Simulation summary

[revPBE+D3(BJ)] AgMgSb (space group P4/nmm), on the lattice of KMgSb (remark: doubtful: so small a gap may close between the k-points): theoretical E_gap = 0.05 eV; vs lab value: unstrained AgMgSb (I-4c2): band gap 0.16 eV (estimate from experiment)
[r2SCAN+rVV10] PbSi₃C₃Sn (space group P3m1, No. 156), +0.8% biaxial strain in the (0001) plane: theoretical E_gap = 0.00 eV
[GW (G0W0@PBE)] Pb₂ZrTiO₆ (PZT 50/50) (space group R3m, No. 160): theoretical E_gap = 3.89 eV
[HSE06@PBE] In4TeSeS2 (space group P3m1), P3m1 order with 25% unlike pairs: theoretical E_gap = 0.71 eV
[B3PW91] AlInN2 (space group P-6m2): theoretical E_gap = 1.37 eV; vs lab value: Al0.5In0.5N (alloy, wurtzite, P63mc): optical gap 2.56 eV (film, sputtered on sapphire, degenerate n-type 10^20-10^21 cm-3, Burstein-Moss shifted)
[mBJ] YInAlN₃ (space group P2₁, No. 4): theoretical E_gap = 3.18 eV
[GGA-PBE] ordered ZnSe₀.₅Te₀.₅ (space group Pm, No. 6), Pm order with 44% unlike pairs: theoretical E_gap = 0.72 eV; vs lab value: ZnSe0.5Te0.5 (alloy, F-43m): band gap 2.3 eV
[GGA-PBE] NaLiCu₂O₄ (space group P1̄, No. 2) (remark: doubtful): theoretical E_gap = 0.32 eV
[revPBE+D3(BJ)] ordered GaTe₀.₂₅Se₀.₇₅ (space group P3m1, No. 156): theoretical E_gap = 0.50 eV
[GGA-PBEsol] MnAl (manganese aluminum) (space group Pm3̄m, No. 221), +1.5% shear strain between [110] and [001]: theoretical E_gap = 0.00 eV
[RPBE] LiCoF4 (space group P21/c), +2% uniaxial strain along [100] (remark: not the ground state; doubtful: the gap is so narrow that the bands may be crossed or inverted): theoretical E_gap = 0.14 eV
[r2SCAN+D3(BJ)] ordered Mg₀.₅Zn₀.₅O (space group P4/mmm, No. 123), -2.4% uniaxial strain along [110], other dimensions held: theoretical E_gap = 2.24 eV; vs lab value: Mg0.5Zn0.5O (alloy, P63mc): band gap 4.5 eV (film)